Task: estimate the SCAN result for CoCuS2Y4 (Amm2, no. 38) (under biaxial strain of +3% in the (001) plane).
Answer: near-Fermi-level density of states (DOS, window half-width ≈ 0.2 eV) 0.632 states/eV per atom

Q: What does r²SCAN give for Ag2CdGa2S8Zn3 (P1, no. 1) (pressurized to 2 GPa)?
A: The average electron effective mass is 0.19 m0.

Q: What does SevenNet-l3i5 (machine-learned potential) give for Ca2O4Ti (P4_122, no. 91)?
A: The heat of formation is -3.07 eV/atom.

Q: What does HSE06+D3 give for C14H4Br10 (P-1, no. 2)?
A: The unit cell dimension a is 8.099 Å, the b-axis lattice constant is 8.130 Å, the cell parameter along the c axis is 9.284 Å, the ρ_calc is 3.086 g/cm3, the mean distance to the closest neighbouring atom is 1.501 Å and the distance from hydrogen to the closest atom in its first coordination shell is 1.090 Å.
Measurements on it find a = 7.864, b = 7.97, c = 9.116 Å (273 K, X-ray diffraction, on the paper's own axes).

Q: What does LDA give for Br6Li2Pd (R-3, no. 148) (remark: without LO-TO splitting)?
A: The top zone-centre optical mode is 291 1/cm.

Task: estimate the LAK result for NTaTi (P4/nmm, no. 129).
Answer: near-Fermi-level density of states (DOS, window half-width ≈ 0.2 eV) 0.622 states/eV per atom

Task: estimate the PBEsol result for Ta5Mn4Co (P4/mmm).
Answer: volume 13.9 A^3/atom

Q: What does r²SCAN give for Cd6S4SeTe (P3m1, no. 156)?
A: The volume is 27.5 A^3/atom.

Q: What does PBEsol give for IrCo3Ni (Imm2) (+1% biaxial strain in the (010) plane)?
A: The net magnetization is 0.00 μB/atom.

Q: What does HSE06 give for Co4NNi4 (I4/mmm, no. 139) (+3.6% [001] uniaxial strain, lateral dimensions fixed) (remark: doubtful)?
A: The E_strained − E_unstrained is 10.85 meV atom⁻¹ and the uniaxial stress σ (positive in tension) is 8.544 GPa.

Task: estimate the AM05 result for B8 aluminum arsenide.
Answer: volume 18.0 A^3/atom
In the lab, AlAs (F-43m) shows a volume of 22.67 Å³/atom (diffraction).

Task: estimate the PBEsol result for ScNb3Co8 (R3m).
Answer: heat of formation -0.23 eV/atom

Q: What does PET-OMat-S (machine-learned potential) give for Fe7Ni (Pmmm)?
A: The wavenumber of the lowest-lying optical phonon at the Brillouin zone centre (negative if imaginary) is 96.03 1/cm.

Task: estimate the WC result for monoclinic BaBiO3 (C2/m) (+3% uniaxial strain along [001]).
Answer: volume 17.0 A^3/atom
Experimentally, unstrained BaBiO3 (C2/m) has a volume of 16.35 Å³/atom (diffraction).

Q: What does HSE06 give for AlGeInMgO6 (R3, no. 146)?
A: The calculated lowest direct bandgap is 5.121 eV.

Task: estimate the SevenNet-l3i5 (machine-learned potential) result for silver antimony telluride (Cmmm, no. 65).
Answer: Debye temperature from elastic constants 142.5 K

Task: estimate the r²SCAN result for Ca2Pt (R-3m, no. 166) (in the unit cell of Ba2Pt).
Answer: near-Fermi-level density of states (DOS, window half-width ≈ 0.2 eV) 0.485 states/eV per atom and mean carrier speed at the Fermi energy 4.257 10⁵ m/s

Q: What does HLE16 give for Ba2HfSSeTe2 (Immm, no. 71) (under biaxial strain of +0.8% in the (010) plane)?
A: The calculated band gap Eg is 0.58 eV.

Q: What does MACE-MPA-0 (machine-learned potential) give for GeSU (I4/mmm, no. 139) (remark: without LO-TO splitting)?
A: The top zone-centre optical mode is 255 1/cm.

Q: What does LAK give for Hf4ScGaN2 (P-6m2) (+2% uniaxial strain along [1-100])?
A: The calculated band gap Eg is 0.00 eV.

Task: estimate the PBEsol result for Ag6LaSi2 (P4/mmm, no. 123).
Answer: wavenumber of the lowest-lying optical phonon at the Brillouin zone centre (negative if imaginary) 82.49 1/cm

Task: estimate the PBEsol+DMFT result for manganese aluminum boride MAB phase (+2.4% (001) biaxial strain, out-of-plane dimension fixed).
Answer: largest long-lived d-shell local moment in the paramagnetic state 0.557 Bohr magnetons, largest instantaneous d-shell magnetic moment 1.917 Bohr magnetons and quasiparticle mass renormalisation 1.713

Task: estimate the PBEsol result for Al5Cu4Ir (P4/mmm, no. 123).
Answer: near-Fermi-level density of states (DOS, window half-width ≈ 0.2 eV) 0.295 states/eV per atom

Q: What does vdW-DF2 give for CaFeIrP2 (I-4m2, no. 119) (remark: doubtful: it relaxed to a cell whose proportions differ from the given one's by over 8%)?
A: The near-Fermi-level density of states (DOS, window half-width ≈ 0.2 eV) is 0.451 states/eV per atom.

Task: estimate the MVS result for tetragonal chromium monoboride (pressurized to 10 GPa).
Answer: near-Fermi-level density of states (DOS, window half-width ≈ 0.2 eV) 0.512 states/eV per atom

Task: estimate the MACE-MPA-0 (machine-learned potential) result for B1 strontia.
Answer: volume 17.6 A^3/atom
When it is measured, the volume is 17.18 Å³/atom (diffraction).

Q: What does PET-MAD-S 1.6+D3(BJ) (machine-learned potential) give for hexagonal close-packed argon?
A: The volume is 37.0 A^3/atom.

Task: estimate the PBEsol result for AsCuOPd (P4/nmm, no. 129).
Answer: calculated band gap Eg 0.00 eV

Task: estimate the PBEsol result for O8W3Zn3 (R-3m, no. 166).
Answer: heat of formation -1.56 eV/atom

Task: estimate the LDA result for hexagonal-diamond germanium (sheared by +4.5% between the [0001] and [1-100] axes).
Answer: E_strained − E_unstrained 5.578 meV atom⁻¹ and shear stress 1.782 GPa

Task: estimate the B1WC result for selenium(IV) oxide (Pmc2_1, no. 26) (pressurized to 2 GPa).
Answer: calculated lowest direct bandgap 5.417 eV

Task: estimate the HSE06+D3 result for PtS2Se6Sn3 (P2/m, no. 10).
Answer: calculated band gap Eg 1.19 eV